Calculated properties

PBEsol predicts that Sr2RhAl (R3m) (remark: doubtful) has a Drude plasma energy (along c) of 3.314 eV.
PBEsol predicts that Nb2C (P-3m1) (remark: doubtful) has a Drude plasma energy (along c) of 3.244 eV.
r2SCAN predicts that Pt3Ag (I4/mmm) (remark: doubtful) has a Drude plasma energy (along c) of 4.752 eV.
r²SCAN+D3(BJ) gives V2In (I4/mmm) (remark: doubtful) a Drude plasma energy (along c) of 2.191 eV and a resistivity times mean free path, ρλ (along c) of 46.87 10⁻¹⁶ Ω m².
Measurements on PdCoO2 (R-3m) at ambient pressure find a plasma energy of 0.285 eV (single crystal, along c, 295 K, polarized reflectance). PBEsol gives delafossite PdCoO2 (at 5 GPa) (remark: doubtful: two programs disagree under PBEsol) a Drude plasma energy (along c) of 0.302 eV and a resistivity times mean free path, ρλ (along c) of 2662 10⁻¹⁶ Ω m².
r2SCAN predicts that La2Cu2I (P-6m2) (remark: doubtful: two programs disagree under PBEsol) has a Drude plasma energy (along c) of 0.736 eV and a resistivity times mean free path, ρλ (along c) of 265.6 10⁻¹⁶ Ω m².
BEEF-vdW predicts that MoZnAl2 (I4/mmm) (remark: doubtful) has a Drude plasma energy (along c) of 2.075 eV.
PBEsol gives SrNiCuZn (R3m) (remark: doubtful) a Drude plasma energy (along c) of 2.715 eV and a resistivity times mean free path, ρλ (along c) of 30.03 10⁻¹⁶ Ω m².